First-principles data

formula & symmetry & case & theory & remark & result & measured \\
\hline
PdS2Cl6 & P-1 & at 4 GPa & HSE06+D3 & - & maximum first-shell Cl–neighbour separation r$_{max}$ 2.288 Å; (V − V$_{0}$)/V$_{0}$ -18.90 % & - \\
Mo2SnC & P-6m2 & on the lattice of Mo2GaC & HSE06 & - & computed bandgap 0.0 eV & - \\
LiNbO3-type TiZnO$_{3}$ & - & - & PBEsol & - & minimum optical phonon frequency ω$_{min}$ at the Γ point (imaginary modes negative) 122.4 cm^-1; average lattice thermal conductivity at 300 K 4.658 W/(m·K); in-plane (⊥ c) lattice thermal conductivity at 300 K 4.520 W/(m·K); lattice thermal conductivity in the c direction at 300 K 4.933 W/(m·K); isotopically pure lattice thermal conductivity κ$_{pure}$ at 300 K, averaged over x, y and z 4.684 W/(m·K) & - \\
CaAgSCl & R-3m & - & LDA & - & direction-averaged hole mass m$_{h}$ (harmonic mean) 1.346 m0 & - \\
intermetallic ZrRhAl$_{2}$ & P4/mmm, tetragonal & - & optB88-vdW & without LO-TO splitting & highest optical phonon frequency at Γ 329 cm^-1 & - \\
SnMg$_{3}$S$_{2}$Te$_{2}$ & P3m1, trigonal & at 6 gigapascals & vdW-DF3-opt2 & - & volume 26 Å3/atom & - \\
intermetallic MgLu$_{2}$Zn & Fm$\bar{3}$m, cubic & - & PBEsol & - & Debye temperature derived from elastic moduli 230.7 K & - \\
yttrium vanadium sulfide YVS$_{4}$ & P$\bar{1}$, triclinic & - & BEEF-vdW & doubtful & conduction-band effective mass 2.85 m0 & - \\
lithium mercury nitride Li$_{4}$HgN$_{2}$ & R$\bar{3}$m, rhombohedral & - & PBEsol & - & n$_{avg}$ (long-wavelength limit, mean over directions) 2.546 & - \\
Ga$_{5}$P$_{4}$Sb & Imm2, orthorhombic & +1% (100) biaxial strain, out-of-plane dimension fixed & PET-MAD-S 1.6 (machine-learned potential) & - & E$_{strain}$ 2.390 meV per atom; mean biaxial stress (tension positive) 1.708 GPa & - \\
CuO$_{2}$F$_{6}$ & P$\bar{1}$, triclinic & at 1 gigapascals & HSE06+D3(BJ) & - & volume 12 Å3/atom & - \\
intermetallic Ta$_{2}$FeMo$_{2}$Ni & C2/m, monoclinic & - & EAM (force field) & - & polycrystalline transverse sound velocity 2.391 km s⁻¹; Debye temperature derived from elastic moduli 322.6 K & - \\
HfBa$_{2}$S$_{2}$Se$_{2}$ & I4/mmm, tetragonal & (001) plane strained biaxially by -1.2% & HSE06 & - & a-axis length 4.900 Å; unit cell dimension c 16.51 Å; volumetric mass density 5.656 g/cm3; mean nearest-neighbour (NN) spacing 2.750 Å; shortest S nearest-neighbour distance 2.450 Å; maximum first-shell S–neighbour separation r$_{max}$ 2.450 Å & - \\
potassium strontium rhodium hydride KSrRhH$_{6}$ & F$\bar{4}$3m, cubic & (110) plane strained biaxially by +2% & PBEsol & - & minimum optical phonon frequency ω$_{min}$ at the Γ point (imaginary modes negative) 109.6 cm^-1; one-third of the trace of the high-frequency dielectric tensor 3.685; n$_{avg}$ (long-wavelength limit, mean over directions) 1.920 & - \\
BaNaSF & P4/nmm, tetragonal & +1.2% strain applied along the [001] axis & MACE-MPA-0 (machine-learned potential) & - & E$_{strain}$ 0.497 meV per atom; σ (uniaxial, tension positive) 0.580 GPa & - \\
copper niobium arsenide Cu$_{2}$NbAs$_{2}$ & P$\bar{3}$m1, trigonal & - & SG4 & - & ΔE$_{f}$ -0.1 eV/atom & - \\
BaTiN₂ & P4/nmm, no. 129 & - & PBEsol & doubtful & one-third of the trace of the high-frequency dielectric tensor 10.88; n$_{avg}$ (long-wavelength limit, mean over directions) 3.299 & - \\
Pt$_{2}$BaB$_{2}$C & I4/mmm, tetragonal & - & PBEsol & - & volume 14 Å3/atom & - \\
zirconium molybdenum carbide Zr$_{3}$Mo$_{3}$C$_{4}$ & C2, monoclinic & - & AM05 & - & volume 13 Å3/atom & - \\
intermetallic Nb$_{3}$IrRu$_{2}$ & P4/mmm, tetragonal & - & vdW-DF2 & - & volume 17 Å3/atom & - \\
Cs2SeS2 & Cmc21 & - & HSE06 & - & computed bandgap 2.2 eV & - \\
intermetallic Nb$_{2}$VAu & Ama2, orthorhombic & fixed Nb$_{2}$VRh cell & r²SCAN & - & net spin moment 0.3 μB per atom & - \\
Al$_{4}$InP$_{3}$As$_{2}$ & R3m, rhombohedral & at 4.5 gigapascals & PBEsol & without LO-TO splitting & highest optical phonon frequency at Γ 481 cm^-1 & - \\
wurtzite BAs & P63mc & - & r²SCAN & - & volume 14 Å3/atom & BAs (F-43m): volume 13.63 Å³/atom (diffraction) \\
GaAgSiSe$_{4}$ & I$\bar{4}$, tetragonal & - & r²SCAN & - & total (electronic + ionic) dielectric constant 9 & - \\
intermetallic Ca$_{3}$Ag$_{2}$Ga & Cmmm, orthorhombic & - & HSE06 & - & volume 26 Å3/atom & - \\
hafnium tungsten oxide HfWO$_{5}$ & Amm2, orthorhombic & - & r²SCAN & without LO-TO splitting & highest optical phonon frequency at Γ 928 cm^-1 & - \\
titanium mercury chloride Ti$_{2}$HgCl$_{4}$ & C2/m, monoclinic & at 1.5 gigapascals & r²SCAN & - & computed bandgap 0.3 eV & - \\
Hf$_{2}$BSe & R3m, rhombohedral & fixed Hf$_{2}$CSe cell & PBEsol & - & ρλ figure of merit for basal-plane transport 12.70 10⁻¹⁶ Ω m²; ρλ figure of merit for c-axis transport 24.69 10⁻¹⁶ Ω m² & - \\
HfTi2C & Cmmm & - & PBEsol & - & bulk modulus B 137 GPa & - \\
Sc3GaO & Pm-3m & - & HSE06 & - & volume 16 Å3/atom & - \\
intermetallic Sc$_{2}$Co$_{3}$Ga & R$\bar{3}$m, rhombohedral & ε = +1% along [1$\bar{1}$00], all other strain components zero & r²SCAN & - & density of states within about 0.2 eV of the Fermi energy 1.136 states/eV per atom; E$_{strain}$ 1.094 meV per atom; σ (uniaxial, tension positive) 2.456 GPa & - \\